ZrSnS3 (Pnma): theory against experiment

### Highest zone-center phonon (calculated without LO-TO splitting)
| source | value | notes |
|---|---|---|
| lab | 331.5 cm⁻¹ | single crystal, 5 K, Raman |
| LDA | 336 cm⁻¹ | calculated |
| r²SCAN+rVV10, harmonic | 337 cm⁻¹ | calculated |
| r²SCAN0 | 347 cm⁻¹ | calculated |
| BEEF-vdW | 320 cm⁻¹ | calculated |
| revPBE+D3 | 343 cm⁻¹ | calculated |
| vdW-DF3-opt2 | 329 cm⁻¹ | calculated |
| PBE0 | 342 cm⁻¹ | calculated |
| r2SCAN | 332 cm⁻¹ | calculated |
| SCAN | 334 cm⁻¹ | calculated |
| rev-vdW-DF2 | 328 cm⁻¹ | calculated |
| r²SCANh | 338 cm⁻¹ | calculated |
| PBE | 319 cm⁻¹ | calculated |
| HSE06 | 340 cm⁻¹ | calculated |
| PBEsol | 331 cm⁻¹ | calculated |

### Band gap
| source | value | notes |
|---|---|---|
| lab | 1.21 eV | powder, optical measurement |
| PBEsol | 0.75 eV | calculated |
| vdW-DF3-opt2 | 0.87 eV | calculated |
| evGW0 | 1.93 eV | calculated |
| GW (G0W0@r²SCAN) | 1.80 eV | calculated |
| LAK | 1.49 eV | calculated |
| PBE | 1.06 eV | calculated |
| vdW-DF-cx | 0.79 eV | calculated |
| r2SCAN | 1.26 eV | calculated |
| PBE+D3 | 0.79 eV | calculated |
| TASK | 1.69 eV | calculated |
| MS2 | 1.14 eV | calculated |
| r²SCAN+rVV10, corrected for spin-orbit coupling | 1.13 eV | calculated |
| HSE06 | 1.52 eV | calculated |
| LDA | 0.64 eV | calculated |

### Density
| source | value | notes |
|---|---|---|
| lab | 4.302 g/cm³ | orthorhombic, calculated from X-ray cell |
| r²SCAN+rVV10 | 4.24 g/cm³ | calculated |
| HSE06+D3 | 4.51 g/cm³ | calculated |
| HSE06 | 4.017 g/cm³ | calculated |
| PBEsol | 4.4 g/cm³ | calculated |
| r2SCAN | 4.07 g/cm³ | calculated |
| PBE | 3.99 g/cm³ | calculated |

### Volume
| source | value | notes |
|---|---|---|
| lab | 23.63 Å³/atom | 295 K, diffraction |
| PBE | 25.48 Å³/atom | calculated |
| PBE+D3 | 23.05 Å³/atom | calculated |
| rev-vdW-DF2 | 23.78 Å³/atom | calculated |
| r²SCAN+D4 | 24.29 Å³/atom | calculated |
| PBE0 | 25.28 Å³/atom | calculated |
| optB86b-vdW | 23.66 Å³/atom | calculated |
| BEEF-vdW | 25.89 Å³/atom | calculated |
| PET-OMAD-S (machine-learned potential) | 23.11 Å³/atom | calculated |
| revPBE+D3 | 22.33 Å³/atom | calculated |
| SCAN | 24.62 Å³/atom | calculated |
| vdW-DF-cx | 23.15 Å³/atom | calculated |
| HSE06 | 25.31 Å³/atom | calculated |
| r2SCAN | 24.98 Å³/atom | calculated |
| LDA | 22.24 Å³/atom | calculated |